First-principles data

formula & symmetry & functional & bulk elastic modulus [GPa] & measured \\
\hline
MoV & #74 & r2SCAN & 234 & - \\
Fe3WO6 & Ia-3 & r2SCAN+U & 207 & - \\
Al2Os4WTa & #123 & r2SCAN & 300 & - \\
TlCd5O7H6F5 & #1 & r2SCAN+rVV10 & 95 & - \\
GaCu3Se3 & #8 & r2SCAN & 70 & - \\
Ca14Li6P6SI14 & #147 & r2SCAN & 30 & - \\
MnFeGe & P-3m1 & r2SCAN & 97 & - \\
Ti3NaN4 & #166 & r2SCAN & 188 & - \\
Zr5Os3C & P4/mmm & r2SCAN & 198 & - \\
NbAs & Pnma & r2SCAN & 145 & NbAs (tetragonal, I41md): bulk modulus 179.6 GPa (powder, 300 K, high-pressure XRD) \\
VTi2O5 & #9 & r2SCAN+U & 187 & - \\
Tc2V3C3 & #139 & r2SCAN & 305 & - \\
B1 YAs & - & PBEsol & 83 & - \\
NbNaO3 & #63 & r2SCAN & 104 & NbNaO3 (Pbcm): bulk modulus 157.5 GPa (298 K) \\
Y3TmSe3S3 & #199 & r2SCAN & 62 & - \\
CrMg2O4 & #57 & r2SCAN & 145 & - \\